Simulation summary

crystal	space group	system	theory	remark	result	lab value
tetragonal Pd5ZnAs	P4/mmm	on the lattice of Pd5ZnP	PET-OMat-S (machine-learned potential)	without LO-TO splitting	highest optical phonon frequency at Γ 258 cm-1	-
Y2Sc2Si2N	I4/mmm	-	r2SCAN+SOC	-	theoretical band-gap energy 0.00 eV	-
orthorhombic TaRuSi	Cmcm	on the lattice of TaCoSi	DFT (PBEsol)	-	density of electronic states g(E) within roughly 0.2 eV on either side of the Fermi level 0.757 states/eV per atom; Drude ħω_p (rms average over x, y and z) 4.746 eV; direction-averaged ρλ 9.155 10⁻¹⁶ Ω m²	-
tetragonal Cu2ZnSnSe4	P-42m	-	LAK	doubtful: it includes the strain energy of another functional's geometry	formation energy per atom -0.50 eV/atom	Cu2ZnSnSe4 (I-4): formation enthalpy = -392 kJ/mol (calorimetry of direct synthesis from the elements)
tetragonal PtAl4Ge	P4/mmm	-	HSE12s	-	theoretical band-gap energy 0.00 eV	-
monoclinic Ca2LaBiO6	C2/m	-	DFT (r2SCAN)	-	directional harmonic mean hole mass ⟨1/m_h*⟩⁻¹ 1.574 m₀	-
orthorhombic Sr2ZnO3	Immm	-	SevenNet-l3i5 (machine-learned potential)	without LO-TO splitting	highest optical phonon frequency at Γ 504 cm-1	-
tetragonal Mo2Ge	P4/nmm	on the lattice of Ti2Ge	PET-MAD-S 1.6 (machine-learned potential)	without LO-TO splitting	highest optical phonon frequency at Γ 237 cm-1	-